DFT results

formula  space group  case  functional  remark  result  experimental value
monoclinic ordered Ga₁.₅Al₀.₅O₃  Cm  gallium-site tin (SnGa) (site 1 of 3), 16.7% Sn  DFT-PBE  -  lattice parameter along the a axis 12.56 Å; cell length b 3.101 Å; cell parameter along the c axis 5.949 Å; mean distance between the dopant and its 6 nearest neighbours 2.151 Å; change in cell volume per atom 6.104 %  -
anatase TiO₂  -  neutral hydrogen in an interstitial position (Hᵢ), 30-atom cell  DFT (LDA)  -  computed largest spacing between adjacent energy levels near the Fermi level 2.272 eV; computed energy separation between the highest filled and lowest empty states 0.000 eV  undoped TiO2 (anatase, I41/amd): band gap = 3.23 eV
B2 NiAl  Pm-3m  (110) surface, 12.3 Å film  DFT-PBE  -  surface energy 1.59 J m-2  -
cubic HfCo₂  Fd3̄m  cobalt-site nickel (NiCo), 1 in 16  RPBE  doubtful  total magnetic moment per cell 7.498 Bohr magnetons  -
In2Ga  I4/mmm  (001) surface, 12.6 Å film  DFT-PBEsol  -  electron work function 4.20 eV  -
Li3N  P6/mmm  C substituting for N, under +1% of biaxial strain in the (0001) plane, 1 in 8  DFT-PBE  -  energy of substitution 3.60 eV  -
tetragonal NbZrCN  P4/mmm  neutral interstitial carbon (Cᵢ), 32-atom cell, from the pure elements  optB88-vdW  doubtful: it includes the strain energy of another functional's geometry  formation energy E_f 4.46 eV  -
(101̄0) trigonal VMoN₂ surface  P3̄m1  7.2 Å film  DFT-PBEsol  -  electron work function 4.52 eV  -
Ba2FeNbO6  P4/mmm  -  WC  not the ground state  density of states within about 0.4 eV of the Fermi energy 0.227 states/eV per atom; spin polarization ratio near the Fermi energy -36.72 %; largest on-site spin moment 3.298 Bohr magnetons  -
monoclinic InGaAl₂O₆  Cm  neutral gallium on the aluminum site (GaAl) (4-fold site), 30-atom cell, from the pure elements  WC  doubtful: it includes the strain energy of another functional's geometry  formation energy E_f 2.63 eV  -
(112̄0) rhombohedral Sn₂Si₃C₄Ge surface  R3m  6.8 Å film  DFT (LDA)  doubtful: it includes the strain energy of another functional's geometry  surface energy 1.50 J m-2  -
rhombohedral BiSbSe₂Te  R3̄m  nanosheet, 3 layers  DFT (LDA)  -  computed Eg^dir 0.370 eV  bulk BiSbSe2Te (alloy, R-3m): band gap = 0.26 eV (5 K, onset of infrared transmittance)
tetragonal ordered K₀.₈Na₀.₂Cl  I4/m  neutral hydrogen in an interstitial position (Hᵢ), 30-atom cell  DFT-PBEsol  -  total magnetic moment per cell 1 Bohr magnetons; largest on-site spin moment 0.226 Bohr magnetons  -
β-cristobalite SiO2  I-42d  (110) surface, 8.9 Å film  revPBE+D3(BJ)  -  electron affinity χ 4.29 eV  SiO2 (amorphous): electron affinity = 0.9 eV (300 K, approximate)
monoclinic TiSnSe₄  P2/m  nanosheet, 2 layers  DFT (LDA)  -  energy of cleavage 0.27 J m-2  -
orthorhombic IrGe  Pnma  -  DFT-PBEsol  -  mean atomic volume 15.4 Å^3/atom  volume = 15.37 Å³/atom (diffraction)
(010) orthorhombic TiAl₂N₃ surface  Pmmn  6.1 Å film  DFT-PBEsol  -  density of states within about 0.2 eV of the Fermi energy 0.166 states/eV per atom  -
rhombohedral ordered In₁.₅Ga₀.₅S₃  R3  -  DFT-PBE  -  aggregate shear-wave velocity VS 2.220 km s⁻¹; elastic Debye temperature θD 266.2 K  -
(101̄0) trigonal Ag₂F surface  P3̄m1  12.5 Å film  DFT-PBEsol  doubtful: it includes the strain energy of another functional's geometry  surface energy 0.72 J m-2  -
hexagonal ordered GaTe₀.₅Se₀.₅  P6₃mc  nanosheet, 3 layers  HSE06@PBE  -  computed Eg^dir 1.311 eV  GaTe0.5Se0.5 (alloy, monoclinic, C2/m): band gap = 1.8 eV (nanostructure, photoluminescence)
TaMoN2  P-3m1  -  DFT-PBE  -  heat of formation -0.68 eV/atom  -
pyrite-type CuSe₂  -  -  DFT-PBE  doubtful: it includes the strain energy of another functional's geometry  heat of formation 0.04 eV/atom  CuSe2 (phase not stated): formation enthalpy = -41.2 kJ/mol, or -0.14234 eV/atom (298 K)
ordered InTe₀.₅Se₀.₅  -  nanosheet  DFT (LDA)  doubtful: it includes the strain energy of another functional's geometry  heat of formation -0.31 eV/atom  -
Ga4Sb3P  P-43m  Pb substituting for Ga, 1 in 16  DFT (LDA)  -  density of states within about 0.4 eV of the Fermi energy 0.126 states/eV per atom  -